When rhombohedral RuCo (#166) is calculated with r2SCAN (remark: not the ground state), the electronic density of states near the Fermi level (within about 0.2 eV) is 1.261 states/eV per atom, the average Fermi velocity is 4.102 10⁵ m/s, the spin polarisation near the Fermi level is -9.81 % and the largest local magnetic moment (spin contribution) is 1.869 Bohr magnetons. We ran PBE on hexagonal yttrium oxysulphide and found that its direction-averaged hole mass mh (harmonic mean) is 1.039 m0. We ran PBE on rhombohedral TaNbFe4In2 (#166) (+1.2% (0001) biaxial strain) and found that its volume is 14.6 A^3/atom. When InN (indium(III) nitride) is calculated with HSEsol, the calculated minimum direct energy gap is 0.679 eV. As measured, InN (P63mc) has a band gap of 0.7 eV (photoluminescence). When monoclinic SnSSe (#9) is calculated with rSCAN (remark: doubtful: it includes the strain energy of another functional's geometry), the ΔHf is -0.38 eV atom⁻¹. We ran revPBE on orthorhombic InVO4 (indium vanadate) (#65) and found that its volume is 11.8 A^3/atom. Experiment gives InVO4 (Cmcm) a volume of 13.53 Å³/atom (diffraction). We ran PBEsol on cubic BiTiO3 (#221) (at a pressure of 4 GPa) and found that its lattice constant a is 3.896 Å, its mass per unit volume is 8.560 g cm⁻³ and its mean nearest-neighbour distance is 2.109 Å. When monoclinic HfTi3O8 (#8) is calculated with PBE, the me* is 0.74 m0. We ran PET-MAD-S 1.6 (machine-learned potential) on rhombohedral YInN2 (#166) (remark: without LO-TO splitting) and found that its highest-frequency Γ mode without LO–TO splitting is 570 cm^-1. We ran PBEsol on orthorhombic MgSiN2 (Pna21) and found that its me* is 0.36 m0. We ran LAK on IrCuAl2 (P4/mmm) and found that its volume is 13.4 A^3/atom. When orthorhombic W3MoSi8 (#65) is calculated with r2SCAN, the lattice constant a is 4.540 Å, the b-axis lattice constant is 7.808 Å, the unit cell dimension c is 9.085 Å, the mass per unit volume is 8.994 g cm⁻³, the mean nearest-neighbour distance is 2.588 Å and the shortest W nearest-neighbour distance is 2.608 Å. When TiBiSc2O6 (R32) (at 6 GPa) is calculated with PBE, the volume is 12.3 A^3/atom. When orthorhombic MgSnO2 (#74) is calculated with PET-OMAD-S+D3(BJ) (machine-learned potential), the volume is 15.3 A^3/atom. We ran PBEsol on orthorhombic LaLuAl2O6 (#44) and found that its volume is 10.5 A^3/atom. We ran HSE06 on orthorhombic AgAlSeS (#24) (-2% (001) biaxial strain) and found that its calculated minimum direct energy gap is 2.735 eV.